crystal  space group  system  lab value  theory  result
Sb4Te3Se3  Cm  -1.5% biaxial strain in the (001) plane  -  DFT-LDA  lattice parameter along the a axis 19.13 Å; lattice constant b 4.067 Å; c 7.210 Å; ρ_calc 6.606 g cm⁻³; mean nearest-neighbor separation 2.869 Å; minimum first-shell coordination distance d_min of Te 2.951 Å
orthorhombic PtIr2Al6  Pmmm  +0.5% (001) biaxial strain  -  GGA-PBEsol  lattice parameter along the a axis 2.819 Å; lattice constant b 4.287 Å; c 12.79 Å; ρ_calc 7.964 g cm⁻³; mean nearest-neighbor separation 2.551 Å; minimum first-shell coordination distance d_min of Pt 2.565 Å
orthorhombic MgCoGeO4  Imma  +0.5% (010) biaxial strain  -  GGA-PBEsol  lattice parameter along the a axis 5.900 Å; lattice constant b 5.854 Å; c 8.376 Å; ρ_calc 5.049 g cm⁻³; mean nearest-neighbor separation 1.931 Å; minimum first-shell coordination distance d_min of O 1.864 Å
tetragonal BaPd2PAs  P4/mmm  +3% (001) biaxial strain  -  GGA-PBEsol  lattice parameter along the a axis 4.393 Å; ρ_calc 7.068 g cm⁻³; mean nearest-neighbor separation 2.676 Å; minimum first-shell coordination distance d_min of As 2.561 Å; longest As bond length in the first coordination shell 2.634 Å; out-of-plane strain normal to (001) -2.846 %
trigonal Si2CGe  P3m1  at 8 GPa  -  DFT-LDA  lattice parameter along the a axis 3.309 Å; c 11.63 Å; ρ_calc 4.239 g cm⁻³; mean nearest-neighbor separation 2.016 Å
inverse spinel Cd2SnO4  Imma  -  -  GGA-PBE  lattice parameter along the a axis 6.529 Å; lattice constant b 6.571 Å; c 9.573 Å; ρ_calc 6.591 g cm⁻³; mean nearest-neighbor separation 2.146 Å; shortest Sn–X distance (X any atom) 2.064 Å
trigonal Cu3Se2Te  P3m1  -1% (0001) biaxial strain  -  GGA-PBEsol  lattice parameter along the a axis 3.929 Å; c 18.00 Å; ρ_calc 6.569 g cm⁻³; mean nearest-neighbor separation 2.415 Å; minimum first-shell coordination distance d_min of Cu 2.339 Å; longest Cu bond length in the first coordination shell 2.649 Å
hexagonal ordered LaCl1.5Br1.5  P-6  -  -  GGA-PBEsol  lattice parameter along the a axis 7.655 Å; c 4.380 Å; ρ_calc 4.661 g cm⁻³; mean nearest-neighbor separation 2.980 Å
orthorhombic Sr2MnGa2O6  Cmce  -  -  PBE+U  lattice parameter along the a axis 6.458 Å; lattice constant b 11.30 Å; c 9.745 Å
hexagonal LaCl3  -  +2.4% (0001) biaxial strain  unstrained LaCl3 (P63/m): a = 7.483, c = 4.375 Å, density = 3.86 g/cm³ (single crystal)  GGA-PBE  lattice parameter along the a axis 7.775 Å; c 4.285 Å; ρ_calc 3.631 g cm⁻³; mean nearest-neighbor separation 2.937 Å; minimum first-shell coordination distance d_min of Cl 2.937 Å; longest Cl bond length in the first coordination shell 3.523 Å
monoclinic NiWO4  -  uniaxial strain ε = +0.75% along [001]  NiWO4 (monoclinic wolframite, P2/c): a = 4.599, c = 4.907 Å (diffraction, on the paper's own axes)  GGA-PBEsol  lattice parameter along the a axis 4.519 Å; lattice constant b 5.614 Å; c 4.930 Å; ρ_calc 8.141 g cm⁻³; mean nearest-neighbor separation 1.880 Å; minimum first-shell coordination distance d_min of W 1.812 Å
tetragonal MgLuIn3Tl3  P-4m2  -0.5% (001) biaxial strain  -  GGA-PBEsol  lattice parameter along the a axis 4.517 Å; c 9.640 Å; ρ_calc 9.769 g cm⁻³; mean nearest-neighbor separation 3.194 Å; minimum first-shell coordination distance d_min of Tl 3.194 Å; longest Tl bond length in the first coordination shell 3.335 Å
CdZn2SSe2  P3m1  at 1 GPa  -  GGA-PBEsol  lattice parameter along the a axis 4.004 Å; c 9.836 Å; ρ_calc 5.268 g cm⁻³; mean nearest-neighbor separation 2.397 Å; minimum first-shell coordination distance d_min of S 2.301 Å; longest S bond length in the first coordination shell 2.488 Å
hexagonal MnTe  P6_3/mmc  at 6 GPa  MnTe (hexagonal, P63/mmc) at ambient pressure: density = 6 g/cm³ (298 K); MnTe (α, NiAs type, P63/mmc) at ambient pressure: a = 4.143 Å (293 K)  GGA-PBEsol  lattice parameter along the a axis 3.801 Å; c 5.946 Å; ρ_calc 8.149 g cm⁻³; mean nearest-neighbor separation 2.651 Å; minimum first-shell coordination distance d_min of Mn 2.651 Å; longest Mn bond length in the first coordination shell 2.973 Å
orthorhombic RhIrO4  Pmn2_1  uniaxial strain ε = +0.75% along [100]  -  GGA-PBEsol  lattice parameter along the a axis 3.148 Å; lattice constant b 8.924 Å; c 4.467 Å; ρ_calc 9.503 g cm⁻³; mean nearest-neighbor separation 1.943 Å; minimum first-shell coordination distance d_min of Rh 1.935 Å
monoclinic Cd3HgS2Se2  Cm  -  -  r²SCAN  lattice parameter along the a axis 15.73 Å; lattice constant b 4.265 Å; c 7.379 Å; ρ_calc 5.772 g cm⁻³; mean nearest-neighbor separation 2.587 Å; conventional unit cell angle β 118.0 deg
alpha-SnO  P4/nmm  +1.6% (001) biaxial strain  unstrained SnO (tetragonal PbO (B10) type, P4/nmm): a = 3.804, c = 4.826 Å; unstrained SnO (tetragonal, P4/nmm): density = 6.446 g/cm³ (273 K)  PBE+D3(BJ)  lattice parameter along the a axis 3.899 Å; c 4.694 Å; ρ_calc 6.269 g cm⁻³; mean nearest-neighbor separation 2.259 Å; minimum first-shell coordination distance d_min of Sn 2.259 Å; longest Sn bond length in the first coordination shell 2.259 Å
tetragonal CoPd  P4/mmm  -1% (001) biaxial strain  -  GGA-PBEsol  lattice parameter along the a axis 2.603 Å; c 3.728 Å; ρ_calc 10.87 g cm⁻³; mean nearest-neighbor separation 2.603 Å; minimum first-shell coordination distance d_min of Pd 2.603 Å; longest Pd bond length in the first coordination shell 2.619 Å
CoC2N2S2  -  two-dimensional structure, uniaxial strain of +6% in the sheet plane, transverse to the shortest primitive vector  -  GGA-PBE  lattice parameter along the a axis 3.613 Å; lattice constant b 10.88 Å; mean nearest-neighbor separation 1.425 Å; thickness between the outermost atoms 2.804 Å; minimum first-shell coordination distance d_min of N 1.182 Å; longest N bond length in the first coordination shell 1.182 Å
monoclinic Gd3YFe4O12  Pm  -  -  PBE+U  lattice parameter along the a axis 5.375 Å; lattice constant b 7.745 Å; c 5.658 Å; conventional unit cell angle β 90.00 deg
HfSn2SiO8  Pmmm  -  -  r²SCAN  lattice parameter along the a axis 3.084 Å; lattice constant b 6.564 Å; c 6.643 Å; ρ_calc 7.062 g cm⁻³; mean nearest-neighbor separation 1.953 Å; minimum first-shell coordination distance d_min of Hf 2.004 Å
Sc2Ge2Se2S3  P3m1  -0.5% biaxial strain in the (0001) plane  -  rVV10  lattice parameter along the a axis 3.855 Å; c 15.68 Å; ρ_calc 4.027 g cm⁻³; mean nearest-neighbor separation 2.673 Å; minimum first-shell coordination distance d_min of Ge 2.735 Å; longest Ge bond length in the first coordination shell 2.830 Å
orthorhombic Ag3Cu3Sn2  Amm2  -  -  GGA-PBEsol  lattice parameter along the a axis 4.456 Å; lattice constant b 5.787 Å; c 10.05 Å; ρ_calc 9.635 g cm⁻³; mean nearest-neighbor separation 2.716 Å; minimum first-shell coordination distance d_min of Ag 2.732 Å
hexagonal LiI  P6_3mc  -  LiI (NaCl structure, Fm-3m): density = 4.061 g/cm³ (298 K, X-ray density, X-ray diffraction); LiI (P63mc): a = 4.514, c = 7.311 Å (film, X-ray diffraction)  GGA-PBE  lattice parameter along the a axis 4.566 Å; c 7.400 Å; ρ_calc 3.327 g cm⁻³; mean nearest-neighbor separation 2.788 Å
orthorhombic ordered Sc0.75In0.25N  Pmmm  -  -  GGA-PBE  lattice parameter along the a axis 3.237 Å; lattice constant b 4.576 Å; c 6.441 Å; ρ_calc 5.322 g cm⁻³; mean nearest-neighbor separation 2.261 Å; minimum first-shell coordination distance d_min of Sc 2.229 Å
monoclinic Mg5Al3  C2  -  -  DFT-LDA  lattice parameter along the a axis 5.981 Å; lattice constant b 8.617 Å; c 6.645 Å; ρ_calc 2.185 g cm⁻³; mean nearest-neighbor separation 2.941 Å; conventional unit cell angle β 116.0 deg
NdAgNi6O8  R-3  -  -  PBE+U  lattice parameter along the a axis 8.178 Å; c 9.812 Å
monoclinic Sc2In2AlGaN6  Pm  -0.5% (010) biaxial strain  -  GGA-PBE  lattice parameter along the a axis 5.509 Å; lattice constant b 3.187 Å; c 7.636 Å; ρ_calc 6.196 g cm⁻³; mean nearest-neighbor separation 2.171 Å; minimum first-shell coordination distance d_min of Sc 2.172 Å
andalusite (Al2SiO5)  -  uniaxial strain ε = +1.5% along [001]  Al2SiO5 (Pnnm): a = 7.792, b = 7.896, c = 5.553 Å (back-reflection Weissenberg X-ray, on the paper's own axes); unstrained Al2SiO5 (andalusite, Pnnm): density = 3.2 g/cm³  GGA-PBEsol  lattice parameter along the a axis 7.751 Å; lattice constant b 7.895 Å; c 5.667 Å; ρ_calc 3.103 g cm⁻³; mean nearest-neighbor separation 1.711 Å; minimum first-shell coordination distance d_min of O 1.629 Å
orthorhombic W2MoSi6  C222  +1.6% (100) biaxial strain  -  r²SCAN  lattice parameter along the a axis 4.548 Å; lattice constant b 8.068 Å; c 6.705 Å; ρ_calc 8.533 g cm⁻³; mean nearest-neighbor separation 2.588 Å; minimum first-shell coordination distance d_min of Mo 2.597 Å
orthorhombic W5MoN6  Imm2  +1.5% (001) biaxial strain  -  r²SCAN  lattice parameter along the a axis 2.897 Å; lattice constant b 17.68 Å; c 4.965 Å; ρ_calc 14.35 g cm⁻³; mean nearest-neighbor separation 2.158 Å; minimum first-shell coordination distance d_min of Mo 2.240 Å
hexagonal La2AgCuSi2  P-6m2  uniaxial strain ε = +1.6% along [0001]  -  GGA-PBEsol  lattice parameter along the a axis 4.228 Å; c 8.536 Å; ρ_calc 6.352 g cm⁻³; mean nearest-neighbor separation 2.690 Å; minimum first-shell coordination distance d_min of Si 2.441 Å; longest Si bond length in the first coordination shell 2.441 Å